Calculated properties

[DFT-r2SCAN] tetragonal Y2CuGa8 (P4/mmm), ε_[100] = +1%, uniaxial: N(E) within ~0.4 eV of E_F = 0.349 states/eV per atom, E_strained − E_unstrained = 0.563 meV atom⁻¹, uniaxial stress σ (positive in tension) = 0.973 GPa
[DFT-r2SCAN] rhombohedral MgSnSb2 (R3m): ΔH_f = -0.16 eV atom⁻¹
[DFT-PBEsol] rhombohedral WTi3C4 (R-3m): V/N = 10.0 Å³/atom
[PET-OMat-S (machine-learned potential)] rhombohedral As2AlN3 (R3): min. optical phonon freq. at Γ (imag. as negative) = -362.0 cm⁻¹
[DFT-PBEsol] trigonal Al3NAsSb (P3m1), keeping the Ga3NAsSb lattice (remark: doubtful: the result may have an error that comes from the set-up or the analysis): first-shell ⟨d⟩ at the Al site = 2.384 Å
[DFT-PBE] hexagonal Ag6CS (P-6m2): theoretical density = 8.210 g cm⁻³, avg. NN distance r_NN = 2.466 Å, unit-cell parameter a = 4.521 Å, c-axis length = 7.901 Å, avg. NN distance at the S site (5 neighbors) = 2.610 Å
[SevenNet-0 (machine-learned potential)] tetragonal Ba2PbSnO6 (P4/mmm): stiffness matrix element C44 = 62.76 GPa
[LAK] rhombohedral ordered Ti0.5Zr0.5O2 (R-3m), under 6 GPa pressure: calculated E_gap = 2.16 eV; vs experiment: Ti0.5Zr0.5O2 (alloy, Pbcn) at ambient pressure: band gap = 3.65 eV (diffuse reflectance at room temperature)
[DFT-PBE] FeIr3 (Pm-3m) (remark: not the ground state): theoretical density = 18.74 g cm⁻³, avg. NN distance r_NN = 2.706 Å, unit-cell parameter a = 3.827 Å, avg. NN distance at the Ir site (12 neighbors) = 2.706 Å; vs experiment: density = 19.3 g/cm³ (chengdeite, X-ray density), a = 3.792 Å (chengdeite)
[DFT-PBE] rhombohedral ordered Mg0.5Cd0.5Se (R3m), +0.5% isotropic strain within the (10-10) plane: min. optical phonon freq. at Γ (imag. as negative) = 44.80 cm⁻¹
[CHGNet 0.3.0 (machine-learned potential)] hexagonal ZrBeSi (P6_3/mmc) (remark: without LO-TO splitting): highest Γ-point phonon frequency = 479 cm⁻¹
[SevenNet-l3i5 (machine-learned potential)] Hg3Se2Te (Imm2): Hill shear modulus = 11.86 GPa, aggregate Young's modulus Y (VRH) = 32.38 GPa, Poisson's ratio (Voigt–Reuss–Hill average) = 0.364, polycrystalline longitudinal sound velocity = 2.729 km s⁻¹, isotropic aggregate V_S = 1.260 km s⁻¹, Debye temperature Θ_D from the average sound velocity = 131.9 K